DFT results

Crystal & Space group & Case & Functional & Remark & Result & lab value \\
\hline
V₃Sb & #223 & lattice fixed to that of Nb₃Sb & DFT (PBEsol) & without LO-TO splitting & highest optical phonon frequency at Γ 169 cm^-1 & - \\
AlBPSb & #156 & uniaxially strained by +2.4% along [0001] & GW (G0W0@PBE) & - & calculated smallest direct gap 1.938 eV & - \\
Sr₃Ag & #221 & - & DFT (PBE) & - & DOS near EF (about ±0.4 eV) 0.977 states/eV per atom & - \\
TiSiN & #119 & - & PW91 & - & calculated energy band gap 0.00 eV & - \\
ZrInN2 & P4/mmm & 1 + 1 superlattice & DFT (PBEsol) & - & E_form -0.70 eV per atom & - \\
B11 TiAg & P4/nmm & +3% biaxial strain in the (001) plane & r2SCAN meta-GGA & doubtful & mean magnitude of the group velocity on the Fermi surface 3.242 10⁵ m/s; E_strain 13.78 meV atom⁻¹ & - \\
B3 BeSe & - & - & DFT (PBEsol) & without LO-TO splitting & highest optical phonon frequency at Γ 509 cm^-1 & BeSe (F-43m): highest zone-centre phonon 501 cm⁻¹ (film, Raman scattering) \\
GaAlP₂ & #156 & - & PBEsol+D3 & - & electron effective mass 0.27 m_0 & - \\
YTaO₄ & #119 & - & DFT (PBEsol) & - & V/N 14.6 A^3/atom & YTaO4 (P2/c): volume 12.21 Å³/atom (diffraction) \\
MgRh2O4 & Fd-3m & on the lattice of MgAl2O4 & DFT (PBEsol) & - & calculated energy band gap 1.29 eV & - \\
Au & - & - & r2SCAN meta-GGA & - & V/N 17.5 A^3/atom & volume 16.88 Å³/atom (293 K, diffraction) \\
wolframite InTaO₄ & - & - & PET-OMAD-S (machine-learned potential) & without LO-TO splitting & highest optical phonon frequency at Γ 796 cm^-1 & highest zone-centre phonon 829 cm⁻¹ (powder, Raman scattering) \\
Sc₂InN₃ & #139 & - & DFT (PBEsol) & - & volumetric mass density 5.842 g/cm3; average nearest-neighbor distance ⟨dNN⟩ 2.217 Å; length of lattice vector a 3.202 Å; c 13.69 Å; average distance from the In site to its 6 nearest neighbors 2.292 Å & - \\
zinc-blende CdTe & F-43m & - & DFT (PBE) & - & V/N 35.8 A^3/atom & volume 34.01 Å³/atom (diffraction) \\
cubic AlP & - & +0.8% biaxial strain parallel to (110) & WC & - & E_strain 1.366 meV atom⁻¹; average in-plane stress (tensile positive) 1.387 GPa & - \\
zinc-blende CdSe & #216 & - & MS2 & - & V/N 28.5 A^3/atom & CdSe (P63mc): volume 28.05 Å³/atom (diffraction) \\
NaCl & - & - & DFT (PBEsol) & - & V/N 21.9 A^3/atom & volume 22.43 Å³/atom (298 K, diffraction) \\
MoGeC2 & R3m & - & DFT (PBE) & doubtful: it includes the strain energy of another functional's geometry & E_form 0.60 eV per atom & - \\
K2S & Fm-3m & - & GLLB-SC & doubtful & harmonic mean of the directional hole effective masses 4.258 m_0 & - \\
Heusler ZrAu₂In & - & - & DFT (PBEsol) & without LO-TO splitting & highest optical phonon frequency at Γ 136 cm^-1 & - \\
hcp Mg & - & - & RPBE & - & V/N 23.6 A^3/atom & volume 23.79 Å³/atom (diffraction) \\
AlB2-type NbB₂ & - & - & DFT (PBEsol) & doubtful & DOS near EF (about ±0.4 eV) 0.321 states/eV per atom & - \\
RuNiAl₂ & #225 & - & DFT (PBEsol) & - & DOS near EF (about ±0.2 eV) 0.403 states/eV per atom; mean magnitude of the group velocity on the Fermi surface 4.492 10⁵ m/s; polycrystalline shear modulus in the Voigt-Reuss-Hill approximation 92.58 GPa; modulus of elasticity (Hill average) 239.9 GPa; elastic stiffness coefficient c11 275.8 GPa; elastic stiffness coefficient c12 155.9 GPa & - \\
In2AlPSb2 & I-4m2 & on the lattice of Ga2AlPSb2 & rSCAN & - & calculated energy band gap 1.05 eV & - \\
MoPdSi₂ & #123 & - & r²SCAN+SOC & - & V/N 13.9 A^3/atom & - \\
CsO & #71 & -1.2% biaxial strain parallel to (001) & r2SCAN meta-GGA & - & length of lattice vector a 4.279 Å; cell parameter along the b axis 6.382 Å; c 7.607 Å; volumetric mass density 4.761 g/cm3; average nearest-neighbor distance ⟨dNN⟩ 2.227 Å; minimum first-shell coordination distance d_min of O 1.509 Å & CsO (Immm): a = 4.322, b = 6.43, c = 7.517 Å (diffraction, on the paper's own axes); unstrained CsO (Immm): density 4.74 g/cm³ (powder, X-ray density) \\
B₂AsN & #115 & - & rSCAN & - & calculated smallest direct gap 0.165 eV & - \\
rorisite (CaFCl) & P4/nmm & - & PET-OMAD-S (machine-learned potential) & without LO-TO splitting & highest optical phonon frequency at Γ 335 cm^-1 & - \\
wurtzite ZnTe & - & - & DFT (PBEsol) & - & bulk modulus K 50 GPa & ZnTe (F-43m): bulk modulus 50.9 GPa \\
Ca₆As₂PI₃ & #12 & - & PET-OMAD-S (machine-learned potential) & - & transverse elastic wave velocity in the polycrystal 2.296 km s⁻¹; Debye temperature from elastic wave velocities 245.5 K & - \\
ScAlN2 & R-3m & +3.38% shear strain between [0001] and [11-20] & DFT (PBEsol) & - & average nearest-neighbor distance ⟨dNN⟩ 2.078 Å; minimum first-shell coordination distance d_min of Sc 2.165 Å; distance from scandium to the furthest atom in its first coordination sphere 2.213 Å & - \\
Zr₂CN & #164 & - & r2SCAN meta-GGA & - & electron-phonon resistivity at 300 K 30.7 uOhm cm & - \\